Computed values

compound & symmetry & case & lab value & method & remark & result \\
\hline
rhombohedral CaPO3 & R-3, #148 & - & - & GGA-PBEsol & - & RI at 193 nm 2.278; extinction coefficient κ (λ = 193 nm) 0.606; polarization-averaged long-wavelength refractive index 2.389; birefringence Δn (ne − no) -0.069 \\
Fe2Rh3Ge & P-3m1 & - & - & r²SCAN & - & RI at 193 nm 1.551 \\
trigonal MgHg5SeTe5 & P3m1, #156 & -2.25% uniaxial strain along [1-100], other dimensions held & - & r²SCAN & - & RI at 193 nm 1.708; extinction coefficient κ (λ = 193 nm) 2.122 \\
NaScW2O8 & P-3m1 & - & - & GGA-PBEsol & - & RI at 193 nm 1.859; polarization-averaged long-wavelength refractive index 1.845; birefringence Δn (ne − no) -0.080 \\
monoclinic PbN3Cl & P21/m, #11 & - & - & GGA-PBEsol & - & RI at 193 nm 1.605; extinction coefficient κ (λ = 193 nm) 1.736; polarization-averaged long-wavelength refractive index 2.348 \\
cubic nickel platinum silicide (NiPt3Si8) & Pm-3m, #221 & +2.4% biaxial strain in the (110) plane, other dimensions held & - & r²SCAN & doubtful: two programs disagree under PBEsol & RI at 193 nm 1.994 \\
monoclinic magnesium niobium oxide (Mg3Nb2O8) & C2/m, #12 & - & - & GGA-PBEsol & - & RI at 193 nm 2.303; extinction coefficient κ (λ = 193 nm) 0.983; polarization-averaged long-wavelength refractive index 1.911 \\
MgPb3Se2Te2 & Cmm2 & - & - & r²SCAN & doubtful & RI at 193 nm 1.376 \\
rhombohedral CaSbO3 & R-3, #148 & - & - & GGA-PBEsol & - & RI at 193 nm 2.084; extinction coefficient κ (λ = 193 nm) 1.081; polarization-averaged long-wavelength refractive index 2.399 \\
tetragonal intermetallic Ta5AgIn4 & P4/mmm, #123 & at 4 GPa & - & r²SCAN & - & RI at 193 nm 1.907; extinction coefficient κ (λ = 193 nm) 2.567 \\
monoclinic Mg2GeO4 & C2/m, #12 & - & Mg2GeO4 (Fd-3m): refractive index 1.769 (powder, at 589 nm, grain immersion in white light) & GGA-PBEsol & - & RI at 193 nm 2.073; extinction coefficient κ (λ = 193 nm) 0.420; polarization-averaged long-wavelength refractive index 1.900 \\
trigonal cesium magnesium iridium chloride (CsMgIrCl6) & P312, #149 & - & - & GGA-PBEsol & - & RI at 193 nm 1.709; extinction coefficient κ (λ = 193 nm) 0.941; polarization-averaged long-wavelength refractive index 1.746; birefringence Δn (ne − no) -0.140 \\
cubic lithium barium tantalum oxide (LiBa4Ta3O12) & Im-3m, #229 & - & - & GGA-PBEsol & - & RI at 193 nm 1.861; extinction coefficient κ (λ = 193 nm) 0.766; polarization-averaged long-wavelength refractive index 2.229; birefringence Δn (ne − no) 0.000 \\
K2PdH3Cl & Amm2 & - & - & GGA-PBEsol & doubtful: two programs disagree under PBEsol & RI at 193 nm 1.371 \\
orthorhombic Ga4Al4P5As3 & Pmm2, #25 & - & - & GGA-PBEsol & - & RI at 193 nm 1.172; extinction coefficient κ (λ = 193 nm) 2.796; polarization-averaged long-wavelength refractive index 3.200 \\
thortveitite-type Sc2Ge2O7 & C2/m, #12 & at 12 GPa & Sc2Ge2O7 (C2/m) at ambient pressure: refractive index 1.847 & GGA-PBEsol & doubtful: two programs disagree under PBEsol & RI at 193 nm 2.613 \\